Computed values

* SnZnCu2Te2Se2 (space group P1, triclinic): r2SCAN+rVV10 bulk modulus 60 GPa
* Ta2Hf3Ge3C (space group P6_3/mcm, hexagonal): r2SCAN bulk modulus 185 GPa
* trichromium dicarbide (Cr3C2) (space group Cmcm, orthorhombic): PBEsol bulk modulus 337 GPa; vs measured: Cr3C2 (Pnma): bulk modulus = 319 GPa (polycrystal, ultrasonic interferometry)
* Zr4BN (space group R-3m, rhombohedral): r2SCAN bulk modulus 118 GPa
* NdMnO3 (space group Pnma): r2SCAN+U bulk modulus 152 GPa
* CsScSe2 (space group R-3m): r2SCAN+rVV10 bulk modulus 45 GPa
* Ti4BN2 (space group Cmcm): r2SCAN bulk modulus 229 GPa
* Zn2Te3O8 (space group C2/c, monoclinic): r2SCAN+rVV10 bulk modulus 55 GPa
* CuPdCa (space group Pnma, orthorhombic): r2SCAN bulk modulus 77 GPa
* Tb2Os2Ge2B (space group C2/m): PBEsol bulk modulus 132 GPa
* Sc4Bi3Te (space group Cmmm): r2SCAN bulk modulus 64 GPa
* TaZr2C3 (space group I4/mmm, tetragonal): PBEsol bulk modulus 269 GPa